First-principles data

crystal & symmetry & theory & result & lab value \\
\hline
CaMn2Sb2 & P-3m1 & r2SCAN+rVV10 & maximum local spin magnetic moment μ_spin within a sphere 4.22 μB & ordered moment = 3.4 μB (for Mn, neutron diffraction) \\
Y2IrAuIn4 intermetallic & Amm2 & r²SCAN & average Bader charge of Y 1.69 e; average Bader charge of Ir -1.74 e; average Bader charge of Au -1.54 e; average Bader charge of In -0.02 e & - \\
Ra3Yb4O9 & R32 & r²SCAN & energy above hull (E_hull) 0.0 meV/atom; E_coh 5.54 eV/atom; density 9.37 g/cm³; ΔHf (incl. SOC) -3.194 eV/atom & - \\
KCuPuBr5 (potassium copper plutonium bromide) & C2/c & r2SCAN+U & average Bader charge of K 0.87 e; average Bader charge of Cu 0.58 e; average Bader charge of Pu 1.93 e; average Bader charge of Br -0.68 e & - \\